First-principles data

PBEsol+D3(BJ) run on As2CaCd2 (P-3m1) finished: electron effective mass m* = 0.05 mₑ
PBEsol run on NTi (remark: without LO-TO splitting) finished: highest optical phonon frequency at Γ = 536 cm⁻¹
PBEsol run on Rb2CsScF6 (I4/m), +2.4% biaxial strain in the (110) plane (remark: doubtful) finished: harmonic mean of the directional hole effective masses = 3.451 mₑ
PBEsol run on Al2Mo (I4/mmm) finished: D(E) averaged from about 0.2 eV below to about 0.2 eV above E_F = 0.930 states/eV per atom, average electron speed at the Fermi level = 3.029 10⁵ m/s
PET-OMAD-S (machine-learned potential) run on MgZn3O4 (I-42m), -0.75% biaxial strain in the (001) plane finished: volume = 12 Å3/atom
AM05 run on cementite-type PPd3, +0.8% [010] uniaxial strain finished: calculated band-gap energy = 0.0 eV; vs experimental value: unstrained PPd3 (Fe3C type, oP16, Pnma): band gap = 0 eV (a metal, no gap)
LDA run on B2 AlCo (Pm-3m) finished: calculated band-gap energy = 0.0 eV; vs experimental value: band gap = 0 eV (metallic, no gap)
HSE06@PBE run on Cd2SeTe (P-4m2) finished: calculated smallest direct gap = 1.213 eV
PBE+D3(BJ) run on WSSe (P-6m2), on the lattice of ReSSe finished: calculated band-gap energy = 0.8 eV; vs experimental value: WSSe (P3m1): optical gap = 1.84 eV (film, 1 layer, photoluminescence band centre)
WC run on Bi2SeTe2, sheet, ε_biax = +3% in plane (remark: doubtful) finished: VBM depth below vacuum = 6.3 eV
PBEsol run on CuIn2PS2 (I-4m2), 3 GPa finished: volume change = -3.782 %
LAK run on K2WAgBr6 (Fm-3m) finished: calculated band-gap energy = 0.0 eV
PBE+D3(BJ) run on trigonal Te (P3121), +2% uniaxial strain along [1-100], other dimensions held (remark: doubtful: the gap is so narrow that the bands may be crossed or inverted) finished: calculated smallest direct gap = 0.043 eV; vs experimental value: unstrained Te (P3121): band gap = 0.34 eV (bulk)
PBE run on NiRu3Si8 (Cmmm) (remark: doubtful: it includes the strain energy of another functional's geometry) finished: formation enthalpy = -0.3 eV atom⁻¹
PBE run on Li8NiSb3 (P63/mcm) finished: formation enthalpy = -0.4 eV atom⁻¹
PBEsol run on MoRu6W (P-6m2), biaxial ε_∥ = -2%, (0001) plane finished: lattice strain perpendicular to the (0001) planes = 1.298 %
PBEsol run on N5Sc4Y (R-3m) finished: mass per unit volume = 4.771 g/cm^3, mean nearest-neighbour (NN) spacing = 2.267 angstrom, a = 3.219 angstrom, unit cell dimension c = 39.42 angstrom, average nearest-neighbor distance at the 6-coordinate Y site = 2.355 angstrom
PBE run on Mo2SeTe3 (Imm2) (remark: doubtful) finished: harmonic mean of the directional hole effective masses = 1.324 mₑ
PET-MAD-S 1.6 (machine-learned potential) run on Sn9Si7 (Pm) finished: formation enthalpy = 0.2 eV atom⁻¹
PBE run on Cs3BrI2 (I4/mmm), -2.25% biaxial strain in the (001) plane finished: average ε_∞ = 2.839
GFN1-xTB (tight binding) run on dhcp Pd (P63/mmc), biaxial ε_∥ = +1%, (0001) plane finished: energy relative to the unstrained structure = 1.703 meV atom⁻¹, mean in-plane stress σ_∥ (positive = tensile) = 0.862 GPa
vdW-DF run on CsCl-type AgI (Pm-3m) finished: energy difference ΔE with respect to the P63mc phase = 265.8 meV atom⁻¹
PBE run on MoReS2Se2, sheet, -1.6% biaxial strain in its plane finished: WF = 4.3 eV
PBEsol run on double perovskite AlO6Sr2Ta finished: mass per unit volume = 6.764 g/cm^3, mean nearest-neighbour (NN) spacing = 2.084 angstrom, a = 7.778 angstrom, average nearest-neighbor distance at the 12-coordinate Sr site = 2.750 angstrom; vs experimental value: a = 7.795 Å (polycrystal)
GFN1-xTB (tight binding) run on Ge5Si10Sn (P1), -2.4% [010] uniaxial strain (remark: doubtful: the gap is so narrow that the bands may be crossed or inverted) finished: calculated smallest direct gap = 0.222 eV
PBEsol run on WZrSi2 (Pmc21) (remark: doubtful: it relaxed to a cell whose proportions differ from the given one's by over 8%) finished: D(E) averaged from about 0.2 eV below to about 0.2 eV above E_F = 0.661 states/eV per atom
r2SCAN run on monoclinic FeNbO4 (P2/c) (remark: not the ground state) finished: a = 4.664 angstrom, b lattice parameter = 5.630 angstrom, unit cell dimension c = 4.981 angstrom, mass per unit volume = 5.403 g/cm^3, mean nearest-neighbour (NN) spacing = 1.919 angstrom, β angle of the conventional unit cell = 90.60 deg; vs experimental value: a = 4.65, b = 5.616, c = 4.996 Å (monoclinic, ordered wolframite type, powder, 300 K, XRD Rietveld refinement, on the paper's own axes)
revPBE run on vacancy-ordered double perovskite Cl6Cs2W finished: D(E) averaged from about 0.2 eV below to about 0.2 eV above E_F = 1.594 states/eV per atom
PET-OMAD-S (machine-learned potential) run on zircon-type O4PSc (remark: without LO-TO splitting) finished: highest optical phonon frequency at Γ = 1053 cm⁻¹
r2SCAN+rVV10 run on B1 CsF, 4 GPa finished: volume = 24 Å3/atom; vs experimental value: CsF (Fm-3m) at ambient pressure: volume = 27.11 Å³/atom (diffraction)
WC run on As3Ga2In3P2 (R3m), biaxial ε_∥ = +0.5%, (0001) plane finished: volume = 26 Å3/atom
LDA run on Co2RuSi8Ti (Pmmm) finished: D(E) averaged from about 0.4 eV below to about 0.4 eV above E_F = 0.369 states/eV per atom